Calculated properties

| crystal | space group | system | theory | remark | result | observed |
|---|---|---|---|---|---|---|
| Ni7Co2Fe3 | C2 | - | LDA | - | density of states within about 0.4 eV of the Fermi level 1.006 states/eV per atom; spin polarisation near the Fermi level -38.68 %; largest spin moment on one atom 2.644 μB | - |
| Co12NbTaTi2 | P4/mmm | +1.6% uniaxial strain along [100], other dimensions held | MS1 | - | density of states within about 0.4 eV of the Fermi level 0.652 states/eV per atom | - |
| Sn3Gd | P4/mmm | -0.5% uniaxial strain along [110] | PBEsol+U+SOC | - | density of states within about 0.4 eV of the Fermi level 0.478 states/eV per atom; largest spin moment on one atom 6.905 μB; largest orbital moment on one atom, in size 0.005 μB | - |
| RuHf11 | Immm | on the lattice of Nb11Ru | SOGGA | - | density of states within about 0.4 eV of the Fermi level 1.077 states/eV per atom | - |
| Mo3Si4C7 | R3m | at 7.5 GPa | v2-sregTM | - | density of states within about 0.4 eV of the Fermi level 0.352 states/eV per atom | - |
| Nb3SnPb2O9 | Cmmm | - | PBEsol | - | density of states within about 0.4 eV of the Fermi level 0.366 states/eV per atom | - |
| Lu9Al3SO2 | P-3m1 | - | AM05 | - | density of states within about 0.4 eV of the Fermi level 0.630 states/eV per atom | - |
| Re4S2Se5Te | P3m1 | - | rev-vdW-DF2 | - | density of states within about 0.4 eV of the Fermi level 0.878 states/eV per atom; spin polarisation near the Fermi level 2.35 %; largest spin moment on one atom 0.285 μB | - |
| CoNiCl6 | P-31m | - | BEEF-vdW | doubtful: the average over energy may be far from the value at the Fermi level itself, and can even change the other way | density of states within about 0.4 eV of the Fermi level 0.492 states/eV per atom | - |
| CoRuZr2 | R-3m | - | HSE06 | not the ground state | density of states within about 0.4 eV of the Fermi level 0.438 states/eV per atom; largest spin moment on one atom 1.854 μB | - |
| Sn2Cu5ZnCa4 | Amm2 | - | HISS | - | density of states within about 0.4 eV of the Fermi level 0.334 states/eV per atom | - |
| Ru3WNb2Ti2 | I4mm | - | LDA | - | density of states within about 0.4 eV of the Fermi level 0.644 states/eV per atom | - |
| GeFe2O4 | Fd-3m | -3% biaxial strain in the (111) plane, other dimensions held | PBEsol | - | density of states within about 0.4 eV of the Fermi level 0.422 states/eV per atom; spin polarisation near the Fermi level -97.68 %; largest spin moment on one atom 3.572 μB; energy relative to the unstrained cell 27.13 meV/atom; mean in-plane stress, positive in tension -14.54 GPa | GeFe2O4 (Fd-3m): ordered moment 3 μB (for Fe, give or take 0.1, in a non-coplanar order with six propagation vectors, by neutron diffraction, on a single crystal) |
| Ti3Sn3C4Ge2 | P3m1 | at 1 GPa | mBEEF | - | density of states within about 0.4 eV of the Fermi level 0.460 states/eV per atom | - |
| ordered In0.875Al0.125Sb | Pmm2 | - | r²SCAN-L | doubtful | density of states within about 0.4 eV of the Fermi level 0.433 states/eV per atom | - |
| NiRh6Co | I4/mmm | on the lattice of CoRh6Pt | HISS | - | density of states within about 0.4 eV of the Fermi level 0.629 states/eV per atom; spin polarisation near the Fermi level -6.06 %; largest spin moment on one atom 2.608 μB | - |
| MgYPd4SnPb | C2/m | at 10 GPa | PBEsol | - | density of states within about 0.4 eV of the Fermi level 0.403 states/eV per atom | - |
| Fe12GaGe3 | Imm2 | spins alternating (010) planes | PBEsol | - | density of states within about 0.4 eV of the Fermi level 1.280 states/eV per atom; largest spin moment on one atom 1.687 μB; energy relative to the ferromagnetic start 109.3 meV per Fe atom; spin polarisation near the Fermi level 0.67 % | - |
| UB12 | Fm-3m | - | HSE06 | - | density of states within about 0.4 eV of the Fermi level 0.185 states/eV per atom | - |
| Al7Co2Mn2 | C2/m | +1% biaxial strain in the (001) plane | r²SCAN | - | density of states within about 0.4 eV of the Fermi level 0.383 states/eV per atom; spin polarisation near the Fermi level -24.12 %; largest spin moment on one atom 2.685 μB; energy relative to the unstrained cell 2.225 meV/atom; mean in-plane stress, positive in tension 2.636 GPa | - |
| Pd7NiB4 | Cm | -1.6% uniaxial strain along [001] | PBEsol | - | density of states within about 0.4 eV of the Fermi level 0.286 states/eV per atom; energy relative to the unstrained cell 2.104 meV/atom; uniaxial stress, positive in tension -3.473 GPa | - |
| Mo10W | C2/m | - | SOGGA | - | density of states within about 0.4 eV of the Fermi level 0.639 states/eV per atom | - |
| NiAlMo8Ta2 | P-1 | - | r²SCAN+rVV10 | - | density of states within about 0.4 eV of the Fermi level 0.838 states/eV per atom | - |
| C18H12CuS12 | P-1 | +1.5% biaxial strain in the (010) plane, other dimensions held | rVV10 | - | density of states within about 0.4 eV of the Fermi level 0.146 states/eV per atom; energy relative to the unstrained cell 1.134 meV/atom; mean in-plane stress, positive in tension 0.891 GPa | - |